Computed values

When L12 Fe₃Al (space group Pm3̄m) is calculated with PBEsol, the net magnetic moment μ is 1.69 Bohr magnetons per atom. Measurements on Fe3Al (Fm-3m) find a saturation moment per atom of 1.3 μB. When Lu₃O (space group P6₃22) is calculated with optPBE-vdW, the V/N is 21.3 Å3/atom. We ran PBEsol on Sr2Mn2CP2 (space group C2/m) (remark: doubtful: the average over energy may be far from the value at the Fermi level itself, and can even change the other way) and found that its density of electronic states g(E) within roughly 0.2 eV on either side of the Fermi level is 0.637 states/eV per atom. When C₆H₁₀INO₂ (space group P1̄) (under 4 GPa) is calculated with r2SCAN+rVV10, the V/N is 8.2 Å3/atom. Experimentally, C6H10INO2 (P-1) at ambient pressure has a volume of 10.57 Å³/atom (293 K, diffraction). We ran LAK on Mg₄IrPtAl₂ (space group P6̄m2) and found that its reflectivity R(λ = 589 nm) is 46.07 %, its n(589 nm) is 3.128, its imaginary refractive index (589 nm) is 2.482, its n(193 nm) is 1.305 and its imaginary refractive index (193 nm) is 1.770. We ran WC on HfSiS (space group P4/nmm) and found that its computed band gap is 0.00 eV. Experimentally, it has a band gap of 0 eV (PbFCl-type tetragonal, metallic, no gap). When Li (space group I4/mmm) is calculated with CHGNet 0.3.0 (machine-learned potential) (remark: doubtful), the V/N is 20.6 Å3/atom. As measured, Li (Im-3m) has a volume of 21.05 Å³/atom (20 K, diffraction). We ran HSE06 on NbW₂Ge₂Si₄ (space group Fmm2) (-2.25% axial strain along [010] at fixed cross-section) and found that its density of electronic states g(E) within roughly 0.2 eV on either side of the Fermi level is 0.235 states/eV per atom. When TiIrCuIn (space group F4̄3m) (+1.6% (111) biaxial strain) is calculated with r2SCAN, the density of electronic states g(E) within roughly 0.2 eV on either side of the Fermi level is 0.794 states/eV per atom, the avg. Fermi velocity vF is 3.105 10⁵ m/s, the ΔE vs. the undeformed cell is 6.539 meV atom⁻¹ and the direction-averaged in-plane stress σip (positive for tension) is 4.308 GPa. When AlHf2NbO8 (space group I-4m2) (-2.4% biaxial strain in the (001) plane, other dimensions held) is calculated with r2SCAN, the 50th-percentile optical transition energy is 8.991 eV, the ΔE vs. the undeformed cell is 23.15 meV atom⁻¹ and the direction-averaged in-plane stress σip (positive for tension) is -13.07 GPa. When Zr₂WAg (space group P4/mmm) is calculated with HSE06, the computed band gap is 0.00 eV. When Ca₂Mg₅Si₃ (space group P4mm) is calculated with PBEsol, the V/N is 22.3 Å3/atom.